Computed values

* Al₃AsSb₂ (space group P3m1, #156), (11-20) plane strained biaxially by -3%: LDA (remark: without LO-TO splitting) highest phonon wavenumber at q = 0 (without LO–TO splitting) 380 1/cm
* TiSiO₄ (space group Cmmm, #65): SevenNet-l3i5 (machine-learned potential) (remark: without LO-TO splitting) highest phonon wavenumber at q = 0 (without LO–TO splitting) 794 1/cm
* ZnMg₂O₃ (space group P-3m1, #164): PBEsol (remark: without LO-TO splitting) highest phonon wavenumber at q = 0 (without LO–TO splitting) 615 1/cm
* CuPt-ordered Ga₀.₅Al₀.₅As, uniaxial strain ∥ [1-100]: +3%: GFN1-xTB (tight binding) (remark: without LO-TO splitting) highest phonon wavenumber at q = 0 (without LO–TO splitting) 320 1/cm
* ordered InAs₀.₇₅P₀.₂₅ (space group P-43m, #215), (001) plane strained biaxially by +1.6%: GFN1-xTB (tight binding) (remark: without LO-TO splitting) highest phonon wavenumber at q = 0 (without LO–TO splitting) 317 1/cm
* ordered W₀.₅Mo₀.₅N (space group Cc, #9): MACE-MPA-0 (machine-learned potential) (remark: doubtful; without LO-TO splitting) highest phonon wavenumber at q = 0 (without LO–TO splitting) 660 1/cm
* AlInO₃ (space group R3c, #161): PBEsol (remark: without LO-TO splitting) highest phonon wavenumber at q = 0 (without LO–TO splitting) 676 1/cm
* GaAgCs₂Cl₆ (space group P-3m1, #164), uniaxial strain ∥ [0001]: +0.8%: SevenNet-l3i5+D3(BJ) (machine-learned potential) (remark: without LO-TO splitting) highest phonon wavenumber at q = 0 (without LO–TO splitting) 257 1/cm
* Cd₂Rh (space group P4/mmm, #123): PBEsol (remark: without LO-TO splitting) highest phonon wavenumber at q = 0 (without LO–TO splitting) 229 1/cm
* ordered Cd₀.₅Hg₀.₅Se (space group P3m1, #156): LDA (remark: without LO-TO splitting) highest phonon wavenumber at q = 0 (without LO–TO splitting) 189 1/cm
* ZnMgSi₂O₆ (space group R3, #146): r2SCAN (remark: without LO-TO splitting) highest phonon wavenumber at q = 0 (without LO–TO splitting) 795 1/cm
* GaN, 2D slab: GFN1-xTB (tight binding) (remark: without LO-TO splitting) highest phonon wavenumber at q = 0 (without LO–TO splitting) 542 1/cm
* ordered Sn₀.₅Ge₀.₅ (space group F-43m, #216): PBEsol (remark: without LO-TO splitting) highest phonon wavenumber at q = 0 (without LO–TO splitting) 230 1/cm
* Bi₂S₃, 2D slab, under an in-plane biaxial strain of +2%: r2SCAN (remark: without LO-TO splitting) highest phonon wavenumber at q = 0 (without LO–TO splitting) 295 1/cm
* ZnCdMg₂S₄ (space group I-42m, #121): PBE (remark: without LO-TO splitting) highest phonon wavenumber at q = 0 (without LO–TO splitting) 333 1/cm
* GaAlAsSb (space group R3m), +1% biaxial strain in the (0001) plane: PBE+D3(BJ) (remark: without LO-TO splitting) highest phonon wavenumber at q = 0 (without LO–TO splitting) 358 1/cm
* BaAg₄N₂ (space group I4₁/amd, #141): PET-MAD-S 1.6 (machine-learned potential) (remark: without LO-TO splitting) highest phonon wavenumber at q = 0 (without LO–TO splitting) 544 1/cm
* chalcopyrite InCuSe₂ (space group I-42d, #122), -3% [001] uniaxial strain, lateral dimensions fixed: MACE-MPA-0+D3(BJ) (machine-learned potential) (remark: without LO-TO splitting) highest phonon wavenumber at q = 0 (without LO–TO splitting) 226 1/cm; vs measured: unstrained InCuSe2 (I-42d): highest zone-centre phonon 212 cm⁻¹ (unpolarised far-infrared reflectivity)
* SiC (space group P-6m2): GFN1-xTB (tight binding) (remark: without LO-TO splitting) highest phonon wavenumber at q = 0 (without LO–TO splitting) 891 1/cm; vs measured: SiC (3-layer polytype, F-43m): highest zone-centre phonon 795 cm⁻¹ (Raman)
* NaCl-type ScSb, fixed ScBi cell: r2SCAN+SOC (remark: without LO-TO splitting) highest phonon wavenumber at q = 0 (without LO–TO splitting) 182 1/cm
* In4GaP4As (space group Imm2): MACE-MPA-0 (machine-learned potential) (remark: without LO-TO splitting) highest phonon wavenumber at q = 0 (without LO–TO splitting) 328 1/cm
* BaKI₂Br (space group P4/mmm, #123): SevenNet-0 (machine-learned potential) (remark: without LO-TO splitting) highest phonon wavenumber at q = 0 (without LO–TO splitting) 146 1/cm
* Mo₂W (space group Fmmm, #69): PBE (remark: without LO-TO splitting) highest phonon wavenumber at q = 0 (without LO–TO splitting) 232 1/cm
* AlB2N2Sb (space group Cm): rVV10 (remark: without LO-TO splitting) highest phonon wavenumber at q = 0 (without LO–TO splitting) 1150 1/cm